First-principles data

We ran DFT (r2SCAN) on full-Heusler Pd2LiSi and found that its density is 8.00 g/cm³, its energy above competing phases is -28 meV/atom, its cohesive energy is 4.29 eV/atom and its states at Fermi level is 0.38 per eV per atom.
When HfCa2P2Br2 (R-3m, #166) is calculated with r2SCAN+rVV10 (remark: or more), the hole mass in the heaviest direction is 50 mₑ.
We ran r2SCAN+rVV10, averaged at 300 K on CrAuTeSe (R3m, #160) and found that its mean hole mass is 0.42 mₑ.
We ran PBEsol, with HSE06's band energies on Cd2MgP2 (P-3m1, #164) (carriers: electrons) and found that its acoustic phonons' share of the electrons' resistance is 0.0 % and its electrons' density-of-states mass on HSE06's bands is 0.78 mₑ.
We ran r2SCAN+rVV10 on NiTe2 (C2/c) (no spin) and found that its volume is 28.6 Å³ per atom. As measured, NiTe2 (P-3m1) has a volume of 22.94 Å³/atom (diffraction).
We ran DFT (r2SCAN) on Be2RhNi (Fm-3m, #225) (spin polarization neglected) and found that its computed band gap is 0.00 eV.
When La2Pt3Ge5 (Ibam) is calculated with DFT (r2SCAN), the volume is 19.6 Å³ per atom.
We ran DFT (r2SCAN) on CaMgSi (calcium magnesium silicide) (Pnma, #62) and found that its density is 2.24 g/cm³, its energy above competing phases is -80 meV/atom and its cohesive energy is 3.32 eV/atom.
When α-cristobalite gallium phosphate is calculated with DFT (r2SCAN), the largest coupling of a shear thickness vibration is 5.0 %, the largest transverse coefficient e31,f of a clamped film is 0.33 C/m² and the largest harvesting figure e31,f²/ε is 2.5 GPa.
When TlHg3TbSr3 (R-3m, #166) is calculated with PBEsol, Reuss's bound at 300 K, the Reuss bulk modulus at 300 K by PBEsol is 38.5 GPa.
We ran DFT (r2SCAN) on Sc2GeTe (R-3m, #166) and found that its phonon-limited resistivity at 300 K along the best direction in r2SCAN is 23.86 μΩ cm, its ratio of the highest to the lowest resistivity by direction in r2SCAN is 1.06, its phonon-limited resistivity at 77 K by Ziman's formula in r2SCAN is 3.03 μΩ cm, its rise of the phonon-limited resistivity with temperature at 300 K in r2SCAN is 0.38 % per K, its Drude lifetime of the electrons at 300 K in r2SCAN is 42.8 fs and its plasma energy in r2SCAN is 2.17 eV.
We ran r2SCAN+rVV10 on K2SiAs2 (Ibam, #72) and found that its density is 2.94 g/cm³ and its cohesive energy is 3.14 eV/atom.
When ThB2C (R-3m, #166) is calculated with r2SCAN+rVV10, from the optical spectrum, the plasma energy of the free electrons is 3.94 eV.
We ran r2SCAN+rVV10 on YOBr (yttrium oxybromide) (P4/nmm, #129) and found that its computed band gap is 4.90 eV.
When PtPd2 (Immm, #71) is calculated with DFT (PBEsol), the density is 15.38 g/cm³ and the states at Fermi level is 2.22 per eV per atom.
When TlCl (Cmcm) is calculated with r2SCAN, of the electrons alone, at long wavelengths, the birefringence is 0.145 and the refractive index is 2.182. In experiments on TlCl (Pm-3m), the refractive index is 2.193 (single crystal).
When MgDy2Si2 (P4/mbm, #127) is calculated with PBEsol, quasi-harmonic to first order, the mean linear thermal expansion at 300 K by PBEsol is 10.3 10⁻⁶/K, the mean linear thermal expansion from 300 to 1000 K by PBEsol is 10.9 10⁻⁶/K, the mean Grüneisen parameter at 300 K by PBEsol is 1.40 and the thermal pressure coefficient at 300 K by PBEsol is 2.56 MPa/K.
When SnCaLi2S4 (I-42m, #121) is calculated with DFT (PBEsol), the computed least direct gap is 2.36 eV.
When defect chalcopyrite CdAl2S4 (I-4) is calculated with GW (G₀W₀@r2SCAN), the computed band gap is 4.60 eV. Measurements on CdAl2S4 (I-4) find a band gap of 3.82 eV (single crystal, 295 K, transmittance and reflectance).
We ran Boltzmann equation in PET-MAD, on a structure that the potential relaxed and DFT didn't on Cu8LaSr3P15 (C2/c, #15) (temperature: 300) and found that its mean lattice thermal conductivity at 300 K by the Boltzmann equation in a learned potential is 0.76 W/(m K), its lattice thermal conductivity in its best direction at 300 K by the Boltzmann equation in a learned potential is 1.01 W/(m K), its lattice thermal conductivity in its worst direction at 300 K by the Boltzmann equation in a learned potential is 0.57 W/(m K), its ratio of the best direction's lattice thermal conductivity to the worst's at 300 K by the Boltzmann equation in a learned potential is 1.78, its mean lattice thermal conductivity with one isotope of each element at 300 K by the Boltzmann equation in a learned potential is 0.76 W/(m K) and its mean width of the phonons, as a share of their frequency, at 300 K by the Boltzmann equation in a learned potential is 2.3 %.
We ran r2SCAN+D4 on La2CI2 (P-3m1, #164) and found that its density is 5.63 g/cm³ and its energy above competing phases is 168 meV/atom.
When ErTa4C5 (R-3m) is calculated with DFT (r2SCAN), the bulk modulus is 291 GPa.
When HgRuCsAs (Cmcm, #63) is calculated with DFT (r2SCAN), the volume is 30.5 Å³ per atom.
When TaLiO2 (P6_3/mmc, #194) is calculated with DFT (r2SCAN), the density is 9.63 g/cm³, the energy above competing phases is -28 meV/atom and the cohesive energy is 6.39 eV/atom.